crystal & space group & system & observed & method & calculated minimum direct band gap [eV] \\
\hline
Mg2TiSiO6 & R3 & - & - & DFT-PBE & 3.416 \\
cubic perovskite strontium titanate & - & -1.5% uniaxial strain along [001] & unstrained SrTiO3 (perovskite, Pm-3m): smallest direct gap 3.75 eV (ellipsometry) & B3LYP & 3.910 \\
BaSb2Te4 & - & 2D slab, on the lattice of PbSb2Te4 & - & DFT-HSE06 & 1.727 \\
ordered YSc0.75In0.25N2 & P2/m & - & - & DFT-HSE06 & 1.401 \\
ordered W0.5Mo0.5S2 & - & 2D slab & - & HSE03 & 2.215 \\
zinc-blende InP & F-43m & -1.2% biaxial strain in the (001) plane & unstrained InP (zincblende, F-43m): band gap 1.42 eV (direct) & GW (G₀W₀@LDA) & 1.260 \\
Ge2BiSb3Te8 & - & sheet & - & PBE0@PBE & 1.401 \\
InAlO3 & R3c & - & - & DFT-HSE06 & 3.868 \\
tetragonal TiSnO3 & P4mm & - & - & DFT-HSE06 & 3.267 \\
ordered MoSe0.5Te1.5 & P-6m2 & +1% biaxial strain in the (0001) plane & - & rev-vdW-DF2 & 0.515 \\
InAl2N3 & Cmc21 & -1.5% biaxial strain in the (001) plane & - & HSE06@PBE & 3.437 \\
ordered Sn0.5Si0.5O2 & I41md & on the lattice of SnGeO4 & - & DFT-r2SCAN & 1.853 \\
In2O3 (indium oxide) & Pbcn & +0.5% biaxial strain in the (001) plane & In2O3 (Ia-3): optical gap 3.75 eV (direct, undoped) & PBE0@PBE & 3.092 \\
SnMg4N4 & P-43m & - & - & GW (G₀W₀@PBE) & 1.275 \\
Li5AgCl6 & P-3m1 & -1.5% uniaxial strain along [1-100] & - & HSE06@PBE & 5.051 \\
Ge2HfTiO6 & Fm-3m & - & - & DFT (LDA) & 1.770 \\
WGeSiO6 & P2 & - & - & WC & 3.220 \\
CuInO2 & Pna21 & - & - & HSE03 & 1.355 \\
HfSiO4 (hafnium silicate) & P-6m2 & -2% biaxial strain in the (10-10) plane & - & HSEsol & 6.348 \\
AlIn2ScO6 & R3 & on the lattice of ScGa2AlO6 & - & DFT-r2SCAN & 4.323 \\
ordered Ge2.5Si0.5N4 & I-4 & - & - & DFT (LDA) & 1.982 \\
monoclinic HfO2 & P21/c & -1.2% biaxial strain in the (001) plane & unstrained HfO2 (monoclinic, P21/c): smallest direct gap 5.61 eV (powder, 300 K, diffuse reflectance) & r2SCAN+rVV10 & 4.698 \\
Zr2BiLiSe6 & Pmm2 & - & - & PBE0 & 2.386 \\
AlScBi2O6 & P4/mmm & - & - & DFT-PBE & 1.078 \\